silver fluoride (Ag3F8) (#14) by DFT (r2SCAN) -> cell volume per atom 14 Å3/atom [expt.: volume = 13.71 Å³/atom (diffraction)]
hafnium titanium nitride (Hf4TiN4) (#87) by DFT (r2SCAN) -> cell volume per atom 12 Å3/atom
BaSr2Y2Cu2PtO10 (Cm) by r2SCAN+U+rVV10 -> cell volume per atom 14 Å3/atom
platinum lead selenide (Pt3Pb2Se2) (#166) by r2SCAN+rVV10 -> cell volume per atom 22 Å3/atom
Ti3Mn2Ag (P4/mmm) by DFT (r2SCAN) -> cell volume per atom 14 Å3/atom
strontium tin oxide (Sr3Sn2O7) (#63) by DFT (r2SCAN) -> cell volume per atom 14 Å3/atom [expt.: volume = 14.12 Å³/atom (diffraction)]
Li2HgGeSe2S2 (#5) by DFT (r2SCAN) -> cell volume per atom 23 Å3/atom
Sr2CoN2 (I4/mmm) by DFT (r2SCAN) -> cell volume per atom 19 Å3/atom